1. ScAu2 (Fd-3m): DFT-LDA softest optical mode frequency at q = 0 (negative if unstable) -49.16 cm-1
2. Sr2PtTeO6 (C2/m): GW (G0W0@PBE) calculated smallest direct gap 4.356 eV
3. CuRu (#221), using the RuAl cell parameters: GGA-PBEsol compression modulus 183 GPa
4. TaWMo2Se8 (Pmm2), +3% biaxial strain in the (010) plane: DFT-LDA (remark: doubtful) DOS within ~0.4 eV of E_F 0.260 states/eV per atom
5. SnV5La3O14 (#5): PBE+U E_f -2.87 eV/atom
6. GeBiSbSe4, sheet, +1.2% biaxial strain in its plane: DFT-LDA (remark: doubtful) electron work function 5.86 eV
7. AlFeLa2O6 (#148): vdW-DF-cx magnetic moment 0.41 μB per atom
8. GaB2N2P (#156): GGA-PBE average electron effective mass 0.33 m_e
9. Bi2Na (#227): DFT-LDA volume per atom 33.2 A^3/atom
10. AgMo4 (#69), [010] axis strained uniaxially by -1.5%: EAM (force field) volume per atom 16.0 A^3/atom
11. 2H-Ge: GFN1-xTB (tight binding) volume per atom 24.3 A^3/atom; vs lab value: Ge (Fd-3m): volume 22.64 Å³/atom (298 K, diffraction)
12. Pb2CGe (#115): GGA-PBEsol DOS within ~0.2 eV of E_F 0.323 states/eV per atom, mean Fermi speed 4.475 10⁵ m/s, arithmetic mean of the Voigt and Reuss shear moduli 13.05 GPa, Young's modulus E in the Hill approximation 36.36 GPa, C11 70.09 GPa, C12 54.44 GPa
13. Li2CdSiTe4 (I-4), +2.25% shear strain between [100] and [001]: r²SCAN (remark: doubtful) average electron effective mass 0.62 m_e
14. In3PAsSb (Imm2), +1.5% biaxial strain in the (001) plane: PET-OMAD-S (machine-learned potential) energy difference ΔE with respect to the unstrained lattice 2.488 meV atom⁻¹, average in-plane stress (σ_xx + σ_yy)/2 (tensile > 0) 0.912 GPa
15. ZnCdMg2O4 (#156), (11-20) in-plane biaxial strain of +2%, no out-of-plane cell relaxation: GGA-PBEsol softest optical mode frequency at q = 0 (negative if unstable) 56.54 cm-1
16. Ag5PS4Cl2 (#38), sheared by +3.38% between the [001] and [100] axes: r²SCAN energy difference ΔE with respect to the unstrained lattice 0.840 meV atom⁻¹, shearing stress 0.372 GPa
17. SnTaS2 (#194), +1% isotropic strain within the (0001) plane: r²SCAN volume per atom 21.3 A^3/atom; vs lab value: unstrained SnTaS2 (P63/mmc): volume 20.49 Å³/atom (diffraction)
18. Li2SnWO6 (P4/m): PET-OMAD-S (machine-learned potential) volume per atom 11.3 A^3/atom
19. NbTa2PO10 (#25): SevenNet-l3i5 (machine-learned potential) E_f -2.29 eV/atom
20. TaAlO4 (#60): GGA-PBEsol softest optical mode frequency at q = 0 (negative if unstable) 87.16 cm-1
21. AlIn2Cu3O6 (#164), +1% isotropic strain within the (10-10) plane: GGA-PBEsol (remark: doubtful) harmonic mean of the directional hole effective masses 1.266 m_e
22. AlGaO3 (#155), using the InAlO3 cell parameters: DFT-LDA (remark: doubtful) harmonic mean of the directional hole effective masses 1.662 m_e
23. NbWSi4 (#67): DFT-LDA (remark: doubtful: it includes the strain energy of another functional's geometry) E_f -0.49 eV/atom
24. Nb3Ta3Si4 (#38): GGA-PBE unit cell dimension a 3.520 Å, length of lattice vector b 9.530 Å, c-axis length 9.515 Å, crystallographic density D_x 9.716 g/cc, mean nearest-neighbor separation 2.549 Å, minimum distance from Ta to its nearest neighbors 2.604 Å
25. Ga5As4Sb (#8): GFN1-xTB (tight binding) compression modulus 56 GPa
26. Mo3WS8 (#44), -0.8% isotropic strain within the (010) plane: PBE+D3(BJ) unit cell dimension a 3.125 Å, length of lattice vector b 24.23 Å, c-axis length 5.412 Å, crystallographic density D_x 5.901 g/cc, mean nearest-neighbor separation 2.395 Å, minimum distance from S to its nearest neighbors 2.394 Å
27. GaInN2 (#115): GW (G0W0@PBE) calculated VBM–CBM gap 0.70 eV; vs lab value: In0.5Ga0.5N (alloy, wurtzite, P63mc): band gap 1.75 eV (film, 295 K, optical absorption)
28. NiNbGe2Si2 (#5): PET-OMat-S (machine-learned potential) volume per atom 15.0 A^3/atom
29. HgLi2SiTe4 (#121): r²SCAN average electron effective mass 0.15 m_e
30. K2VNbO6 (P4/mmm), at 10 GPa: GGA-PBEsol (remark: doubtful: the gap is so narrow that the bands may be crossed or inverted) calculated smallest direct gap 0.728 eV
31. SnZnO3 (#12), [001] axis strained uniaxially by +4.5%: GGA-PBE energy difference ΔE with respect to the unstrained lattice 8.385 meV atom⁻¹, uniaxial stress (tension positive) 4.929 GPa
32. InAl2 (I4/mmm), at 12 GPa: GGA-PBEsol softest optical mode frequency at q = 0 (negative if unstable) 87.14 cm-1